L12 Fe3Pt (Pm-3m) (+3% biaxial strain in the (111) plane) was studied in DFT-PBEsol, where its min. optical phonon freq. at Γ (imag. as negative) equals 131.1 cm^-1.

NbVO5 (niobium vanadium oxide) (Pmn21, #31) ((001)-plane biaxial strain: +0.8%) was studied in DFT-PBEsol (remark: without LO-TO splitting), where its maximum zone-center phonon frequency (no LO-TO splitting) equals 970 cm^-1.

Pb4CoCuAg2N2 (I4/mmm, #139) was studied in SevenNet-l3i5 (machine-learned potential), where its formation energy equals 0.30 eV atom⁻¹.

Within MACE-MPA-0 (machine-learned potential), paramontroseite VO2 (+2% equibiaxial strain in (001), other strain components zero) (remark: doubtful: it relaxed to a cell whose proportions differ from the given one's by over 8%) is found to have a min. optical phonon freq. at Γ (imag. as negative) of 70.43 cm^-1.

Within DFT (r2SCAN), kesterite Cu2ZnGeS4 (I-4, #82) ((100)-plane biaxial strain: +1%) is found to have an average volume per atom of 18.7 Å3/atom.

the Mo-Ir compound MoIr5 (Cmmm, #65) (at 12 GPa) was studied in PET-OMat-S (machine-learned potential), where its min. optical phonon freq. at Γ (imag. as negative) equals 115.2 cm^-1.

ordered Sr0.5Ca0.5O (P4/mmm, #123) (at 6 GPa) was studied in DFT (r2SCAN) (remark: without LO-TO splitting), where its maximum zone-center phonon frequency (no LO-TO splitting) equals 412 cm^-1.

TiMoCN (R-3m) (on the lattice of TiNbCN) was studied in N12, where its calculated electronic band gap equals 0.00 eV.

Mg2HgZnSe4 (magnesium mercury zinc selenide) (Pmm2, #25) was studied in mBEEF, where its orientationally averaged effective hole mass (harmonic average) equals 0.817 mₑ.

Ta3In (P4/mmm) (-2.4% biaxial strain in the (100) plane) was studied in mBEEF, where its average volume per atom equals 17.8 Å3/atom.

BaMgO2 (P4/nmm) was studied in hybrid DFT (HSE06), where its calculated electronic band gap equals 4.20 eV.

Ge4S5O3 (P1, #1) was studied in DFT-PBEsol (remark: doubtful), where its electron effective mass equals 0.45 mₑ.

Within PET-OMat-S (machine-learned potential), the Mg-Ni-Cu-Zn compound MgNiCuZn (F-43m, #216) (at 10 GPa) is found to have an average volume per atom of 12.4 Å3/atom.

Na2TlNbO4 (sodium thallium niobium oxide) (I-42m, #121) was studied in DFT-PBEsol, where its ⟨ε_∞⟩ equals 3.923, its zero-frequency electronic refractive index (directional average) equals 1.981, its optical birefringence (extraordinary minus ordinary) equals -0.014 and its min. optical phonon freq. at Γ (imag. as negative) equals -28.25 cm^-1.

the Mo-Pt-Au compound MoPt2Au (P4/mmm, #123) was studied in OFR2, where its density of states within about 0.2 eV of the Fermi energy equals 0.646 states/eV per atom and its avg. Fermi velocity v_F equals 4.846 10⁵ m/s.

Within DFT-PBEsol, Au3Ag (I4/mmm) is found to have a phonon-limited in-plane resistivity ρ_ab at 300 K of 2.873 micro-ohm cm, a c-axis ρ_e-ph at 300 K of 2.608 micro-ohm cm, a λ_ep of 0.162 and a mean free path of electrons at 300 K of 34.61 nm.

Within HSE06+D3(BJ), ZrV2S3Se3 (P3m1) is found to have an average volume per atom of 19.2 Å3/atom.

Within DFT (LDA), Li2PdH6 (lithium palladium hydride) (Fm-3m, #225) is found to have an electron effective mass of 0.34 mₑ.

MgCd4S2Se3 (R3m, #160) was studied in hybrid DFT (HSE06), where its calculated E_g^dir equals 1.802 eV, its orientationally averaged effective hole mass (harmonic average) equals 0.367 mₑ, its shear modulus (VRH average) equals 17.60 GPa, its Young's modulus (Voigt–Reuss–Hill average) equals 47.54 GPa, its c11 equals 81.62 GPa and its c12 equals 40.84 GPa.

the Zr-Ni-In compound Zr6NiIn2 (P-62m, #189) was studied in HSE12, where its average volume per atom equals 21.6 Å3/atom.

the Mn-Rh compound Mn3Rh (Pm-3m, #221) ((001)-plane biaxial strain: +2.25%) was studied in MACE-MPA-0 (machine-learned potential) (remark: without LO-TO splitting), where its maximum zone-center phonon frequency (no LO-TO splitting) equals 181 cm^-1.

Within vdW-DF3-opt2, Hf2AlSi2 (hafnium aluminum silicide) (Immm, #71) is found to have a calculated electronic band gap of 0.00 eV.

Within DFT-PBEsol, ScCoSi (scandium cobalt silicide) (P4/nmm, #129) is found to have a K_0 of 130 GPa.

the Ca-Mg-Pd compound Ca2Mg3Pd (R-3m, #166) was studied in DFT (r2SCAN), where its average volume per atom equals 24.6 Å3/atom.

Within r2SCAN50, InGa4P3Sb2 (R3m, #160) ((0001)-plane biaxial strain: -1.5%) is found to have a strain energy of 5.952 meV per atom and a mean in-plane normal stress in the tension-positive convention of -2.744 GPa.

Within DFT (r2SCAN), Ba2Ag2SeTeH2 (P4mm, #99) is found to have a formation energy of -0.91 eV atom⁻¹.

Within PET-OMat-S (machine-learned potential), purple plague (AuAl2) (-1.5% equibiaxial strain in (111), other strain components zero) is found to have a min. optical phonon freq. at Γ (imag. as negative) of 219.6 cm^-1.

Within PET-OMat-S (machine-learned potential), the Mo-Au compound MoAu8 (I4/mmm, #139) (remark: without LO-TO splitting) is found to have a maximum zone-center phonon frequency (no LO-TO splitting) of 151 cm^-1.

Sn2TiTe6 (C2/m) was studied in rVV10, where its min. optical phonon freq. at Γ (imag. as negative) equals 24.64 cm^-1.

Within hybrid DFT (HSE06), Sr2Cu2Al (Immm) is found to have a K_0 of 32 GPa.

Within PET-OMAD-S+D3(BJ) (machine-learned potential), SnS2 (tin sulfide) (Pna21, #33) (remark: doubtful: it relaxed to a cell whose proportions differ from the given one's by over 8%) is found to have a κ_l,avg (300 K) of 0.851 W m-1 K-1 and an average lattice thermal conductivity of the isotopically pure crystal at 300 K of 0.857 W m-1 K-1. In experiments on SnS2 (P-3m1), the thermal conductivity is 3.45 W/(m K) (nanostructure, 16 nm, in the basal plane, 295 K, microfabricated thermoelectric measurement platform).

Within DFT (r2SCAN), Na2SiTeO6 (R3, #146) (remark: without LO-TO splitting) is found to have a maximum zone-center phonon frequency (no LO-TO splitting) of 746 cm^-1.